Simulation summary

PBE gives orthorhombic NiGe (Pnma) (-0.8% uniaxial strain along [100]) a volume of 13.7 Å³/atom. As measured, unstrained NiGe (Pnma) has a volume of 13.40 Å³/atom (diffraction).
PBE predicts that SnSiWO6 (R3) (+1.5% uniaxial strain along [0001], other dimensions held) has a theoretical band gap of 1.30 eV.